Relaxed structures from a DFT study of interstitial B in ZrSiO4 (I41/amd)

They can include metastable forms and reference structures, such as a clean host or a free molecule. Learned potentials proposed many of the starting structures, and made any amorphous part.

A periodic cell (BO64Si16Zr16, charge +3), relaxed in r2SCAN with forces of up to 0.15 eV/Å left:
97
Lattice="6.6226 -6.6226 5.988 6.6226 6.6226 5.988 -6.6226 -6.6226 5.988" pbc="T T T"
B 1.477 0.176 2.244
O -1.133 -1.655 2.609
O 1.309 -1.199 2.763
Si -0.031 -1.586 3.779
Zr 3.413 1.708 3.836
O 3.41 -0.414 4.132
O 3.317 -2.866 4.154
O 0.099 -2.857 4.75
O -0.1 -0.398 4.858
Zr 0.008 -4.976 5.238
Si 3.331 -1.627 5.228
O -4.57 -4.868 5.617
O 2.089 1.652 5.636
O -2.111 -5.067 5.726
O 2.111 -4.977 5.656
O 4.577 -5.026 5.71
O 4.54 1.698 5.688
O 4.54 -1.652 6.31
O 2.093 -1.606 6.282
Zr 6.569 4.864 6.64
Si 3.318 -4.974 6.745
Si -3.382 -4.939 6.697
Zr 6.62 -1.611 6.73
Si 3.292 1.662 6.746
Zr 0.011 -1.657 6.752
O 0.028 -6.19 7.149
O -0.006 -3.748 7.134
O 6.578 -3.735 7.125
O 6.602 0.454 7.157
O 6.672 2.887 7.193
O 6.928 -6.217 7.313
O -3.773 -6.277 7.708
O 3.328 -6.187 7.828
O 3.305 -3.746 7.805
O 3.305 0.442 7.813
O 3.303 2.884 7.806
O -3.314 -3.836 7.867
Zr -3.166 -8.425 8.232
Zr 3.32 -8.28 8.248
Si 0.006 -4.965 8.21
Si 6.507 -4.853 8.232
Zr 3.311 -1.656 8.231
Si 6.619 1.648 8.254
O -1.175 -8.246 8.635
O 7.842 -1.674 8.635
O 1.249 -8.272 8.651
O 1.212 -1.651 8.651
O 5.401 -1.651 8.658
O -1.23 -1.649 8.658
O 7.871 -5.275 9.15
O -1.234 -5.019 9.27
O 1.2 -4.948 9.307
O 5.389 -4.922 9.339
O 7.845 1.628 9.314
O 5.403 1.661 9.331
Si 0.041 -8.253 9.723
Zr 3.264 -4.966 9.731
Si 6.629 -1.664 9.718
Si -0.007 -1.638 9.719
Zr 3.311 1.644 9.712
Zr 9.918 1.617 9.753
O 3.365 -9.507 10.14
O 9.93 -0.445 10.143
O 3.345 -7.066 10.161
O 3.307 -2.886 10.152
O 9.918 -2.875 10.166
O 3.26 -0.438 10.181
O -0.01 -9.477 10.779
O 0.019 -7.041 10.798
O -0.043 -2.887 10.775
O 6.68 -2.922 10.754
O 6.631 -0.457 10.807
O 0.003 -0.435 10.828
Zr -0.006 -11.535 11.133
Si 3.329 -8.297 11.226
Zr 0.015 -4.984 11.225
Si 3.282 -1.677 11.234
Si 9.921 -1.643 11.226
Zr 6.567 -4.961 11.319
O 2.073 -4.986 11.653
O 4.509 -4.959 11.671
O 2.098 -8.313 12.29
O 4.54 -8.332 12.311
O 2.069 -1.757 12.33
O 4.521 -1.663 12.308
O 8.722 -1.652 12.308
O 11.153 -1.641 12.286
Si 3.284 -5.01 12.727
Zr 6.661 -1.64 12.7
O 6.595 -3.733 13.147
O 6.603 -6.175 13.164
O 3.302 -6.217 13.801
O 3.279 -3.795 13.816
Zr 3.311 -8.289 14.203
Si 6.605 -4.951 14.22
O 5.388 -4.941 15.294
O 7.83 -4.948 15.276

A periodic cell (BO64Si16Zr16, charge +1), relaxed in r2SCAN with forces of up to 0.21 eV/Å left:
97
Lattice="6.6226 -6.6226 5.988 6.6226 6.6226 5.988 -6.6226 -6.6226 5.988" pbc="T T T"
O 0.479 0.114 0.728
B 1.187 0.21 1.933
O -1.19 -1.617 2.593
O 1.213 -1.197 2.607
Si -0.035 -1.51 3.709
Zr 3.326 1.743 3.864
O 3.27 -2.837 4.137
O 3.346 -0.399 4.121
O 0.093 -2.787 4.705
O -0.025 -0.334 4.814
Zr 0.023 -4.927 5.228
Si 3.321 -1.611 5.217
O -4.518 -4.773 5.582
O -2.101 -5.052 5.738
O 4.565 -5 5.673
O 2.12 -4.945 5.661
O 4.569 1.673 5.686
O 2.131 1.599 5.763
O 4.541 -1.661 6.289
O 2.107 -1.59 6.29
Zr 6.532 4.806 6.517
Si 3.342 -4.961 6.738
Si -3.385 -4.919 6.714
Zr 0.009 -1.626 6.68
Zr 6.617 -1.723 6.759
Si 3.368 1.644 6.79
O 0.039 -6.164 7.145
O 0.011 -3.736 7.113
O 6.665 -3.864 7.179
O 6.63 0.394 7.174
O 6.666 2.834 7.16
O -3.861 -6.198 7.72
O 3.336 -6.175 7.816
O 3.34 -3.739 7.802
O 3.352 2.881 7.829
O -3.29 -3.79 7.855
O 3.399 0.432 7.859
Zr -3.257 -8.36 8.211
Zr 3.307 -8.268 8.236
Si 0.009 -4.946 8.214
Zr 3.31 -1.658 8.233
Si 6.639 1.618 8.241
Si 6.867 -4.813 8.5
O -1.241 -1.747 8.534
O 1.213 -1.705 8.604
O -1.219 -8.26 8.666
O 1.22 -8.287 8.666
O 5.401 -1.65 8.654
O 7.83 -1.693 8.696
O -1.244 -5.031 9.252
O 1.225 -4.957 9.292
O 5.426 1.675 9.329
O 7.865 1.657 9.302
O 5.484 -4.912 9.366
Si -0.048 -1.729 9.614
Si 0.008 -8.312 9.743
Zr 3.365 -4.953 9.721
O 7.908 -4.33 9.661
Zr 9.945 1.646 9.741
Zr 3.33 1.66 9.744
Si 6.594 -1.618 9.758
O 3.35 -9.479 10.126
O 3.308 -7.047 10.148
O 3.365 -2.874 10.138
O 9.902 -0.418 10.134
O 10.048 -2.831 10.174
O 3.228 -0.438 10.196
O -0.172 -0.5 10.623
O -0.056 -2.954 10.698
O -0.016 -9.531 10.81
O 0.014 -7.097 10.815
O 6.642 -0.364 10.787
O 6.443 -2.755 10.916
Zr 0.021 -11.648 11.19
Si 3.306 -8.274 11.212
Zr 0.039 -5.048 11.207
Si 3.289 -1.682 11.237
Si 9.905 -1.613 11.221
Zr 6.624 -4.857 11.335
O 2.095 -4.982 11.641
O 4.527 -4.944 11.67
O 2.092 -8.308 12.3
O 4.536 -8.284 12.257
O 2.085 -1.892 12.296
O 8.688 -1.653 12.287
O 11.11 -1.615 12.298
O 4.486 -1.545 12.35
Si 3.303 -4.984 12.723
Zr 6.615 -1.599 12.73
O 6.606 -6.179 13.172
O 6.627 -3.718 13.198
O 3.309 -6.202 13.789
O 3.314 -3.771 13.817
Zr 3.302 -8.281 14.2
Si 6.622 -4.966 14.24
O 7.853 -4.996 15.288
O 5.394 -4.936 15.293

A periodic cell (BO64Si16Zr16, charge -1), relaxed in r2SCAN with forces of up to 0.14 eV/Å left:
97
Lattice="6.6226 -6.6226 5.988 6.6226 6.6226 5.988 -6.6226 -6.6226 5.988" pbc="T T T"
O -1.324 -2.048 2.753
O 1.314 -2.015 2.75
Si -0.011 -1.532 3.614
Zr 3.3 1.675 3.76
O 3.292 -0.436 4.148
O 3.397 -2.888 4.187
O 0 -2.777 4.821
O -0.01 -0.353 4.766
Zr 0.001 -4.872 5.23
Si 3.329 -1.652 5.228
O -4.541 -4.955 5.633
O 4.55 -4.97 5.642
O -2.105 -4.973 5.68
O 2.11 -4.976 5.679
O 2.104 1.618 5.699
O 4.54 1.624 5.657
O 2.107 -1.636 6.286
O 4.54 -1.635 6.312
O 6.678 -6.477 6.585
Si -3.348 -4.97 6.731
Si 3.35 -4.971 6.733
Zr 6.621 -1.685 6.73
Zr -0.003 -1.644 6.658
Si 3.33 1.628 6.747
Zr 6.622 4.73 6.873
O 6.62 -3.765 7.139
O 0.002 -3.736 7.121
O 6.628 2.693 7.11
O 0.001 -6.154 7.152
O 6.621 0.335 7.193
O -3.429 -6.18 7.821
O 3.429 -6.177 7.828
O -3.333 -3.749 7.799
O 3.329 -3.747 7.797
O 3.337 0.421 7.826
O 3.317 2.858 7.796
B 6.606 -6.495 7.924
Zr -3.317 -8.313 8.229
Zr 3.317 -8.313 8.232
Si -0.002 -4.934 8.213
Zr 3.296 -1.666 8.231
Si 6.623 1.55 8.254
Si 6.609 -4.703 8.452
O -1.219 -8.247 8.642
O 1.217 -8.246 8.644
O -1.232 -1.781 8.562
O 1.226 -1.769 8.567
O 5.397 -1.67 8.691
O 7.845 -1.671 8.688
O -1.225 -4.947 9.28
O 1.22 -4.945 9.282
O 5.401 1.635 9.313
O 7.844 1.637 9.314
O 5.364 -4.568 9.482
O 7.869 -4.593 9.47
Si -0.006 -1.66 9.631
Si -0.002 -8.26 9.714
Zr 3.305 1.661 9.733
Zr 9.942 1.66 9.733
Zr 3.316 -4.946 9.753
Si 6.622 -1.603 9.755
O 3.331 -7.058 10.137
O 3.218 -9.51 10.173
O 3.253 -2.869 10.168
O 9.989 -2.871 10.174
O 3.256 -0.434 10.161
O 9.985 -0.436 10.156
O -0.021 -0.229 10.283
O -0.001 -9.466 10.793
O -0.003 -7.037 10.782
O -0.004 -2.824 10.773
O 6.623 -0.36 10.796
O 6.629 -2.767 10.891
Zr 0.005 -11.599 11.1
Si 3.289 -8.275 11.216
Zr -0.001 -4.978 11.191
Si 3.274 -1.651 11.237
Si 9.973 -1.648 11.237
Zr 6.62 -4.881 11.305
O 2.08 -5 11.646
O 4.514 -5 11.692
O 2.078 -8.257 12.299
O 4.51 -8.263 12.273
O 2.076 -1.705 12.325
O 11.176 -1.682 12.323
O 4.512 -1.621 12.294
O 8.739 -1.618 12.298
Si 3.287 -4.994 12.738
Zr 6.623 -1.593 12.713
O 6.625 -3.71 13.133
O 6.618 -6.17 13.161
O 3.283 -6.203 13.814
O 3.297 -3.766 13.789
Zr 3.321 -8.29 14.217
Si 6.62 -4.934 14.206
O 5.371 -4.822 15.224
O 7.87 -4.833 15.225

A periodic cell (BO64Si16Zr16, charge -3), relaxed in r2SCAN with forces of up to 0.17 eV/Å left:
97
Lattice="6.6226 -6.6226 5.988 6.6226 6.6226 5.988 -6.6226 -6.6226 5.988" pbc="T T T"
O 1.191 -1.561 2.659
O -1.19 -2.157 2.773
Zr 3.213 1.638 3.694
Si 0.007 -1.72 3.757
O 3.21 -2.812 4.102
O 3.322 -0.417 4.158
O -0.103 -0.467 4.795
O 0.175 -2.892 4.881
Si 3.322 -1.647 5.224
Zr 0.148 -4.978 5.294
O 4.569 -4.575 5.44
O -4.463 -4.929 5.599
O 2.093 1.64 5.64
O 4.519 1.645 5.645
O 2.267 -5.108 5.691
O -2.013 -4.946 5.687
O 4.524 4.511 6.221
O 4.56 -1.658 6.274
O 2.123 -1.629 6.318
Si -3.279 -4.959 6.699
Zr 0.028 -1.662 6.731
Zr 6.64 -1.695 6.738
Si 3.312 1.651 6.732
Si 3.647 -5.148 6.784
Zr 6.514 5.003 6.765
O 6.825 -6.12 6.923
O 6.714 2.832 7.147
O 0.012 -6.174 7.204
O 0.07 -3.75 7.177
O 6.598 -3.726 7.192
O 6.625 0.409 7.184
B 5.183 -6.295 7.438
O -3.308 -6.182 7.775
O -3.353 -3.752 7.783
O 3.428 -3.771 7.792
O 3.344 0.409 7.785
O 3.268 2.845 7.824
O 2.855 -6.104 8.019
Zr -3.334 -8.273 8.207
Zr 3.498 -8.134 8.185
Zr 3.34 -1.72 8.231
Si 6.657 1.641 8.247
Si 6.329 -4.99 8.275
Si -0.009 -4.947 8.272
O 1.253 -8.262 8.64
O -1.203 -1.736 8.631
O -1.206 -8.285 8.665
O 5.422 -1.652 8.701
O 1.233 -1.647 8.652
O 7.859 -1.606 8.657
O 7.705 -5.081 9.271
O -1.284 -4.948 9.277
O 5.45 1.636 9.326
O 7.877 1.642 9.331
O 1.14 -4.851 9.406
O 5.398 -4.463 9.573
Si 0.045 -8.251 9.712
Zr 3.295 -4.959 9.736
Si 0.005 -1.67 9.72
Zr 3.364 1.687 9.7
Si 6.66 -1.633 9.752
Zr 9.982 1.679 9.775
O 9.805 -2.904 10.083
O 3.293 -9.497 10.162
O 3.461 -7.048 10.202
O 3.238 -2.853 10.166
O 10.081 -0.484 10.167
O 3.341 -0.421 10.156
O -0.091 -0.42 10.726
O 0.088 -9.465 10.788
O 0.012 -7.035 10.788
O 0.026 -2.864 10.807
O 6.642 -0.405 10.818
O 6.797 -2.796 10.874
Zr 0.031 -11.558 11.165
Si 3.345 -8.293 11.225
Zr 6.604 -4.927 11.212
Si 9.952 -1.733 11.203
Si 3.305 -1.633 11.234
Zr -0.016 -4.943 11.252
O 2.104 -5.015 11.663
O 4.553 -4.986 11.749
O 4.554 -8.35 12.314
O 2.117 -8.244 12.294
O 4.553 -1.671 12.286
O 2.095 -1.62 12.31
O 8.773 -1.56 12.298
Zr 6.693 -1.637 12.749
Si 3.303 -4.986 12.754
O 6.664 -6.207 13.135
O 6.681 -3.744 13.138
O 3.307 -6.208 13.82
O 3.277 -3.746 13.798
Zr 3.325 -8.284 14.215
Si 6.666 -4.977 14.187
O 5.423 -4.957 15.205
O 7.866 -4.995 15.273

A periodic cell (BO64Si16Zr16, charge -2, atomic moments summing to 0.7 μB), relaxed in r2SCAN with forces of up to 0.33 eV/Å left:
97
Lattice="6.6226 -6.6226 5.988 6.6226 6.6226 5.988 -6.6226 -6.6226 5.988" pbc="T T T"
B 0.354 0.295 1.38
O -1.233 -1.717 2.703
O 1.272 -1.935 2.758
Si 0.018 -1.679 3.729
Zr 3.331 1.66 3.772
O 3.337 -2.854 4.137
O 3.277 -0.422 4.172
O 0.063 -0.421 4.77
O -0.054 -2.87 4.861
Zr -0.005 -4.964 5.246
Si 3.32 -1.657 5.224
O -4.492 -4.892 5.637
O 4.433 -4.734 5.574
O -2.08 -5.003 5.686
O 2.054 -4.977 5.687
O 2.111 1.638 5.727
O 4.542 1.63 5.679
O 2.102 -1.69 6.291
O 4.533 -1.632 6.303
Si -3.315 -4.969 6.743
Si 3.312 -4.958 6.723
Zr 0.011 -1.667 6.71
Zr 6.628 -1.665 6.723
Zr 6.584 4.928 6.688
O 5.673 -6.391 6.787
Si 3.338 1.633 6.771
O 6.629 2.794 7.135
O -0.001 -6.195 7.177
O -0.005 -3.761 7.176
O 6.557 -3.657 7.222
O 6.636 0.39 7.188
O -3.33 -6.178 7.829
O 3.26 -6.19 7.792
O 3.328 -3.761 7.823
O -3.288 -3.744 7.805
O 3.342 0.403 7.825
O 3.301 2.836 7.855
Zr -3.366 -8.298 8.215
Zr 3.331 -8.299 8.222
Si 0.015 -4.98 8.247
Zr 3.332 -1.676 8.23
Si 6.626 1.626 8.243
Si 6.755 -4.8 8.367
O -1.203 -1.675 8.627
O 1.247 -1.737 8.59
O -1.229 -8.286 8.671
O 1.22 -8.303 8.668
O 7.853 -1.659 8.702
O 5.403 -1.633 8.682
O -1.21 -4.993 9.31
O 1.243 -4.991 9.304
O 5.401 1.646 9.312
O 7.841 1.644 9.32
O 5.453 -4.862 9.382
O 7.906 -4.603 9.502
Si -0.004 -8.316 9.74
Zr 3.355 -4.982 9.722
Si 0.041 -1.713 9.675
Zr 9.941 1.675 9.738
Si 6.617 -1.637 9.757
Zr 3.291 1.645 9.756
O 3.354 -2.898 10.144
O 9.947 -2.871 10.126
O 3.322 -9.499 10.161
O 3.323 -7.062 10.152
O 3.288 -0.463 10.168
O 9.964 -0.438 10.201
O 0.014 -2.954 10.708
O 0.137 -0.486 10.684
O -0.003 -9.519 10.817
O 0.009 -7.072 10.794
O 6.619 -0.408 10.81
O 6.563 -2.825 10.87
Si 3.318 -8.28 11.226
Zr 0.024 -4.984 11.236
Si 3.322 -1.691 11.231
Si 9.9 -1.691 11.234
Zr -0.035 -11.692 11.322
Zr 6.642 -4.937 11.277
O 2.114 -4.991 11.647
O 4.545 -5.014 11.676
O 2.101 -8.283 12.303
O 4.537 -8.26 12.295
O 11.056 -1.896 12.32
O 2.136 -1.815 12.301
O 8.66 -1.663 12.282
O 4.541 -1.631 12.303
Si 3.319 -4.998 12.734
Zr 6.602 -1.652 12.751
O 6.654 -6.21 13.15
O 6.606 -3.769 13.182
O 3.278 -6.217 13.801
O 3.358 -3.783 13.802
Zr 3.32 -8.284 14.232
Si 6.624 -5.005 14.247
O 5.378 -5.058 15.268
O 7.855 -4.981 15.287

A periodic cell (BO64Si16Zr16, atomic moments summing to 0.8 μB), relaxed in r2SCAN with forces of up to 0.15 eV/Å left:
97
Lattice="6.6226 -6.6226 5.988 6.6226 6.6226 5.988 -6.6226 -6.6226 5.988" pbc="T T T"
O 0.424 0.136 0.727
B 1.14 0.235 1.927
O -1.213 -1.628 2.603
O 1.165 -1.164 2.599
Si -0.049 -1.507 3.708
Zr 3.334 1.721 3.848
O 3.275 -2.866 4.18
O 3.334 -0.404 4.155
O 0.087 -2.786 4.704
O -0.04 -0.335 4.819
Zr 0.027 -4.931 5.231
Si 3.322 -1.626 5.227
O -4.524 -4.772 5.568
O -2.106 -5.056 5.741
O 2.117 -4.953 5.665
O 4.567 -5.002 5.674
O 4.572 1.669 5.691
O 2.119 1.58 5.772
O 4.546 -1.661 6.301
O 2.107 -1.598 6.304
Zr 6.544 4.813 6.525
Si 3.343 -4.964 6.734
Si -3.399 -4.918 6.709
Zr 0.009 -1.629 6.678
Zr 6.623 -1.716 6.758
Si 3.365 1.638 6.784
O 0.045 -6.164 7.145
O 0.019 -3.738 7.114
O 6.66 -3.845 7.181
O 6.631 0.395 7.177
O 6.66 2.833 7.16
O -3.937 -6.167 7.703
O 3.341 -6.177 7.814
O -3.283 -3.784 7.843
O 3.343 -3.74 7.797
O 3.35 2.876 7.824
O 3.403 0.428 7.857
Zr -3.279 -8.295 8.235
Zr 3.307 -8.271 8.229
Si 0.024 -4.949 8.215
Zr 3.312 -1.663 8.234
Si 6.64 1.621 8.242
Si 6.855 -4.789 8.505
O -1.235 -1.753 8.53
O 1.217 -1.712 8.606
O -1.176 -8.298 8.67
O 1.249 -8.291 8.676
O 7.829 -1.686 8.698
O 5.402 -1.649 8.66
O -1.205 -5.017 9.273
O 1.247 -4.957 9.288
O 5.425 1.674 9.328
O 7.859 1.656 9.305
O 5.474 -4.893 9.367
Si -0.045 -1.733 9.612
Si 0.029 -8.319 9.745
Zr 3.369 -4.958 9.724
O 7.899 -4.313 9.662
Zr 3.329 1.657 9.739
Zr 9.948 1.673 9.72
Si 6.595 -1.617 9.763
O 3.355 -9.485 10.128
O 3.364 -2.877 10.131
O 9.901 -0.411 10.132
O 3.313 -7.051 10.15
O 10.051 -2.823 10.162
O 3.23 -0.439 10.18
O -0.167 -0.5 10.612
O -0.055 -2.953 10.7
O 0.007 -9.531 10.823
O 0.031 -7.102 10.82
O 6.642 -0.362 10.788
O 6.44 -2.751 10.921
Zr 0.014 -11.646 11.189
Si 3.31 -8.279 11.212
Zr 0.04 -5.05 11.203
Si 3.288 -1.681 11.231
Si 9.902 -1.612 11.214
Zr 6.633 -4.855 11.331
O 2.103 -4.984 11.642
O 4.533 -4.959 11.662
O 2.099 -8.314 12.302
O 4.541 -8.292 12.255
O 2.06 -1.876 12.257
O 8.685 -1.652 12.282
O 11.109 -1.618 12.291
O 4.494 -1.539 12.318
Si 3.315 -4.984 12.727
Zr 6.59 -1.605 12.753
O 6.603 -6.189 13.177
O 6.644 -3.732 13.192
O 3.314 -6.217 13.781
O 3.35 -3.789 13.815
Zr 3.305 -8.281 14.209
Si 6.628 -4.973 14.239
O 7.861 -5.001 15.281
O 5.411 -4.946 15.299

A periodic cell (BO64Si16Zr16, charge +2, atomic moments summing to 0.8 μB), relaxed in r2SCAN with forces of up to 0.26 eV/Å left:
97
Lattice="6.6226 -6.6226 5.988 6.6226 6.6226 5.988 -6.6226 -6.6226 5.988" pbc="T T T"
B 1.445 0.211 2.248
O -1.148 -1.651 2.618
O 1.265 -1.153 2.76
Si -0.036 -1.576 3.777
Zr 3.413 1.699 3.832
O 3.319 -2.889 4.191
O 3.396 -0.405 4.166
O 0.097 -2.852 4.742
O -0.114 -0.396 4.866
Zr 0.013 -4.985 5.24
Si 3.333 -1.635 5.231
O -4.577 -4.855 5.611
O 2.082 1.646 5.645
O -2.121 -5.07 5.735
O 2.107 -4.982 5.659
O 4.583 -5.029 5.716
O 4.537 1.697 5.687
O 2.096 -1.605 6.291
O 4.543 -1.649 6.317
Zr 6.583 4.876 6.649
Si 3.318 -4.977 6.74
Si -3.397 -4.938 6.7
Zr 6.623 -1.61 6.733
Si 3.29 1.659 6.743
Zr 0.013 -1.661 6.751
O 0.029 -6.179 7.146
O -0.005 -3.748 7.134
O 6.575 -3.723 7.132
O 6.605 0.447 7.158
O 6.663 2.868 7.188
O 6.897 -6.189 7.306
O -3.819 -6.236 7.717
O 3.328 -6.184 7.828
O 3.306 -3.746 7.796
O 3.31 0.44 7.811
O 3.299 2.875 7.808
O -3.317 -3.827 7.86
Zr -3.207 -8.384 8.225
Zr 3.321 -8.281 8.231
Si 0.01 -4.965 8.212
Si 6.497 -4.838 8.233
Zr 3.315 -1.661 8.232
Si 6.619 1.644 8.253
O -1.141 -8.286 8.635
O 7.841 -1.675 8.635
O 1.272 -8.27 8.666
O 1.213 -1.657 8.652
O 5.402 -1.652 8.664
O -1.223 -1.649 8.656
O 7.849 -5.239 9.166
O -1.215 -5.011 9.281
O 1.209 -4.948 9.305
O 5.379 -4.92 9.332
O 7.835 1.619 9.32
O 5.404 1.655 9.333
Si 0.048 -8.261 9.722
Zr 3.266 -4.969 9.728
Si 6.632 -1.666 9.722
Si -0.006 -1.639 9.721
Zr 3.315 1.641 9.714
Zr 9.919 1.637 9.736
O 3.37 -9.513 10.141
O 3.312 -2.889 10.145
O 9.922 -0.441 10.142
O 3.349 -7.071 10.163
O 9.929 -2.87 10.164
O 3.266 -0.441 10.166
O 6.687 -2.933 10.742
O 0.006 -9.48 10.791
O 0.029 -7.046 10.801
O -0.042 -2.887 10.775
O 6.638 -0.456 10.802
O 0.005 -0.426 10.812
Zr -0.012 -11.534 11.132
Si 3.334 -8.302 11.224
Zr 0.021 -4.982 11.229
Si 3.3 -1.676 11.229
Si 9.917 -1.64 11.226
Zr 6.563 -4.957 11.32
O 2.079 -5.002 11.648
O 4.51 -4.98 11.662
O 2.103 -8.317 12.286
O 4.543 -8.339 12.309
O 2.076 -1.732 12.296
O 4.555 -1.662 12.268
O 11.142 -1.652 12.287
O 8.716 -1.646 12.305
Si 3.292 -5.02 12.73
Zr 6.642 -1.644 12.716
O 6.613 -3.751 13.14
O 6.604 -6.181 13.163
O 3.304 -6.243 13.786
O 3.305 -3.832 13.818
Zr 3.313 -8.291 14.214
Si 6.613 -4.958 14.22
O 5.403 -4.955 15.298
O 7.835 -4.952 15.277

A periodic cell (BO64Si16Zr16, charge -1), relaxed in r2SCAN with forces of up to 0.16 eV/Å left:
97
Lattice="6.6226 -6.6226 5.988 6.6226 6.6226 5.988 -6.6226 -6.6226 5.988" pbc="T T T"
O -1.224 -1.666 2.682
O 1.229 -1.637 2.669
Si 0.009 -1.648 3.736
Zr 3.331 1.663 3.743
O 3.35 -2.86 4.12
O 3.408 -0.41 4.085
O 0.006 -2.884 4.783
O -0.043 -0.42 4.784
Zr -0.009 -4.989 5.241
Si 3.355 -1.618 5.175
O -4.525 -5.004 5.665
O -2.084 -4.857 5.671
O 2.089 -4.935 5.693
O 4.522 -4.896 5.657
O 2.109 1.629 5.67
O 4.545 1.641 5.69
O 2.055 -1.536 6.078
O 4.58 -1.623 6.237
Si 3.327 -4.962 6.747
Si -3.302 -4.939 6.732
Zr 0.039 -1.72 6.661
Zr 6.642 -1.637 6.728
Si 3.317 1.634 6.754
Zr 6.57 4.989 6.799
O -0.104 -3.809 7.089
O -0.001 -6.216 7.188
O 6.659 -6.163 7.227
O 6.662 -3.733 7.17
O 6.652 0.449 7.162
O 6.674 2.884 7.183
O -3.276 -6.165 7.786
O 3.31 -6.205 7.796
O 3.444 -3.784 7.834
O -3.335 -3.731 7.816
O 3.327 0.425 7.832
O 3.282 2.85 7.83
Zr -3.303 -8.268 8.191
Zr 3.28 -8.294 8.245
Si -0.004 -4.962 8.224
O 1.408 -2.192 8.205
Si 6.656 1.661 8.242
Si 6.651 -4.934 8.267
Zr 3.444 -1.664 8.293
O 5.525 -1.693 8.622
O -1.214 -8.295 8.66
O 1.21 -8.29 8.659
O -1.237 -1.666 8.651
O 7.91 -1.646 8.691
O 5.434 -4.955 9.334
O -1.207 -4.943 9.315
O 1.227 -4.903 9.287
O 7.869 -4.932 9.334
B 1.48 -1.4 9.298
O 7.863 1.634 9.324
O 5.431 1.695 9.298
Si 0 -8.267 9.736
Zr 3.341 -4.949 9.725
Si 6.683 -1.665 9.749
Zr 3.344 1.63 9.745
Zr 9.944 1.677 9.742
Si -0.264 -1.515 9.933
O 3.297 -9.496 10.158
O 3.31 -7.052 10.154
O 3.46 -2.895 10.193
O 9.945 -2.872 10.178
O 9.949 -0.428 10.201
O 3.811 -0.326 10.275
O 0.017 -9.488 10.803
O 0.028 -7.031 10.783
O 6.635 -2.886 10.82
O 6.652 -0.448 10.82
O -0.202 -2.837 10.906
Si 3.32 -8.273 11.224
Zr 6.637 -4.983 11.248
Zr 0.004 -4.93 11.229
Si 3.307 -1.585 11.167
Zr -0.012 -11.568 11.272
Si 9.902 -1.663 11.26
O 2.102 -4.947 11.638
O 4.553 -5 11.68
O 2.053 -1.563 12.227
O 2.1 -8.266 12.296
O 4.54 -8.279 12.29
O 4.491 -1.713 12.344
O 8.665 -1.667 12.305
O 11.071 -1.729 12.392
Si 3.314 -4.967 12.724
Zr 6.582 -1.679 12.738
O 6.663 -6.247 13.18
O 6.657 -3.79 13.169
O 3.307 -6.183 13.802
O 3.281 -3.749 13.791
Zr 3.324 -8.268 14.215
Si 6.639 -5.015 14.238
O 7.835 -5.054 15.343
O 5.402 -4.971 15.285
O 6.129 -6.979 17.023

A periodic cell (BO64Si16Zr16, charge -1), relaxed in r2SCAN with forces of up to 0.14 eV/Å left:
97
Lattice="6.6226 -6.6226 5.988 6.6226 6.6226 5.988 -6.6226 -6.6226 5.988" pbc="T T T"
O -1.123 -1.843 2.543
O 1.275 -1.697 2.662
Si 0.016 -1.704 3.691
Zr 3.34 1.596 3.717
O 3.342 -2.908 4.146
O 3.34 -0.479 4.136
O -0.032 -0.467 4.748
O -0.013 -2.9 4.788
Zr -0.004 -4.985 5.201
Si 3.308 -1.689 5.214
O -2.086 -5.004 5.644
O 4.524 -4.991 5.595
O 2.074 -4.928 5.557
O 2.096 1.616 5.625
O 4.547 1.606 5.63
O -4.528 -4.995 5.672
O 2.069 -1.661 6.257
O 4.526 -1.675 6.285
Si 3.28 -4.965 6.646
Si -3.293 -5.032 6.729
Zr -0.037 -1.685 6.693
Zr 6.605 -1.707 6.746
Si 3.32 1.624 6.692
Zr 6.666 4.912 6.698
O 0.035 -6.201 7.132
O -0.006 -3.766 7.133
O 6.572 -3.799 7.111
O 6.673 0.394 7.131
O 6.55 2.834 7.118
O 6.607 -6.235 7.159
O 3.194 -6.23 7.612
O 3.286 -3.726 7.687
O -3.287 -6.267 7.777
O 3.31 0.405 7.769
O 3.325 2.844 7.756
O -3.223 -3.857 7.853
Zr 3.409 -8.291 8.134
Zr -3.269 -8.333 8.217
Si 0.016 -4.985 8.209
Si 6.641 -4.99 8.205
Zr 3.297 -1.68 8.197
Si 6.615 1.623 8.19
O -1.157 -8.287 8.637
O 1.212 -1.671 8.617
O 5.397 -1.663 8.636
O -1.222 -1.643 8.638
O 1.304 -8.266 8.665
O 7.829 -1.667 8.691
O -1.198 -5.036 9.286
O 7.883 -5.002 9.253
O 1.219 -4.934 9.282
O 5.47 -4.855 9.296
O 5.402 1.593 9.269
O 7.837 1.66 9.25
Si 0.062 -8.302 9.713
O 3.977 -6.948 9.701
Zr 3.335 -4.91 9.706
Si 0.002 -1.667 9.698
Si 6.599 -1.671 9.731
Zr 3.313 1.619 9.686
Zr 9.935 1.627 9.67
O 3.344 -9.58 10.11
O 9.957 -2.91 10.134
O 3.352 -2.815 10.089
O 9.923 -0.463 10.116
O 3.311 -0.422 10.151
B 2.973 -6.876 10.615
O 0.017 -9.542 10.757
O 0.059 -7.107 10.815
O -0.034 -2.886 10.763
O 6.624 -2.883 10.806
O 0.036 -0.458 10.78
O 6.601 -0.449 10.795
Zr -0.006 -11.622 11.205
Zr 0.056 -4.983 11.197
Zr 6.615 -4.983 11.182
Si 3.336 -1.652 11.207
Si 9.938 -1.678 11.189
Si 3.162 -8.569 11.363
O 4.535 -4.935 11.644
O 2.019 -4.561 11.744
O 8.717 -1.717 12.246
O 11.173 -1.664 12.239
O 4.48 -8.467 12.34
O 2.122 -1.677 12.284
O 4.557 -1.684 12.279
O 2.023 -8.788 12.489
Si 3.272 -4.968 12.673
Zr 6.653 -1.674 12.711
O 6.613 -6.215 13.098
O 6.654 -3.767 13.139
O 3.224 -6.248 13.691
O 3.406 -3.798 13.825
Zr 3.297 -8.362 14.236
Si 6.63 -5.005 14.186
O 5.413 -5.039 15.256
O 7.849 -5.012 15.261
